First-principles data

With PBEsol, we obtain for Ag3Sn (#44) a volume of 18.1 Å³ per atom. In the lab, Ag3Sn (Pmmn) shows a volume of 18.49 Å³/atom (diffraction).
With PET-OMat-S+D3(BJ) (machine-learned potential), we obtain for baddeleyite-type ScOF (-1% biaxial strain in the (001) plane) a volume of 11.4 Å³ per atom. As measured, unstrained ScOF (P21/c) has a volume of 11.46 Å³/atom (diffraction).
With MACE-MPA-0 (machine-learned potential), we obtain for Ru7Al3 (#12) (at 4 GPa) a volume of 13.8 Å³ per atom.
With EAM (force field), we obtain for Fe5Pt4Ni (#123) a volume of 12.5 Å³ per atom.
Calculations on Zr3Ni4Ge4 (Immm) (+1.2% biaxial strain in the (001) plane) with r2SCAN yield a volume of 15.2 Å³ per atom.
Calculations on C4H9NO4Se (#7) with rVV10 yield a volume of 9.8 Å³ per atom.
Calculations on Hf4CO (#25) with PBEsol yield a volume of 15.5 Å³ per atom.
Calculations on PbTa5Ge6 (#65) with PET-OMat-S (machine-learned potential) yield a volume of 19.2 Å³ per atom.
With r2SCAN+rVV10, we obtain for HfMoZr4N6 (#6) a volume of 11.6 Å³ per atom.
With r2SCAN, we obtain for Li4LuSc3Te8 (C2/m) a volume of 26.2 Å³ per atom.
With CHGNet 0.3.0 (machine-learned potential), we obtain for Ti2W10Al3Cu (Fmm2) (+3% biaxial strain in the (001) plane) a volume of 16.2 Å³ per atom.
Calculations on Mo3Ge (#194) with r2SCAN yield a volume of 15.2 Å³ per atom.
With PET-MAD-S 1.6 (machine-learned potential), we obtain for ZrTi2MoN4 (#160) a volume of 10.3 Å³ per atom.
With CHGNet 0.3.0 (machine-learned potential), we obtain for Pu4As3P (#221) (+0.5% biaxial strain in the (001) plane) a volume of 24.2 Å³ per atom.
Calculations on Na2La2SbCl5 (#139) with PBEsol+D3(BJ) yield a volume of 31.4 Å³ per atom.
With PBEsol, we obtain for Ti4ZnSiC2 (P-6m2) a volume of 13.0 Å³ per atom.
Calculations on K2ZrBr5Cl (#107) with PBEsol yield a volume of 31.4 Å³ per atom.
With r2SCAN, we obtain for Ti2GaC MAX phase (P63/mmc) (+1.5% biaxial strain in the (11-20) plane) a volume of 14.0 Å³ per atom.
With r2SCAN, we obtain for LaMn2SiN (Cmcm) a volume of 16.0 Å³ per atom.
With r2SCAN, we obtain for Y3Ni2Ag3 (#189) a volume of 20.3 Å³ per atom.
Calculations on Co4IrPtNi2Al8 (#42) with PBEsol yield a volume of 12.1 Å³ per atom.
With HSE06, we obtain for CuAuLi8 (#88) (+1% biaxial strain in the (001) plane) a volume of 16.4 Å³ per atom.
With SevenNet-0 (machine-learned potential), we obtain for Sr2Sc2O5 (#123) (-1% uniaxial strain along [100]) a volume of 14.8 Å³ per atom.
With r2SCAN+rVV10, we obtain for SrGe2I6 (#12) (+2% biaxial strain in the (001) plane) a volume of 40.0 Å³ per atom.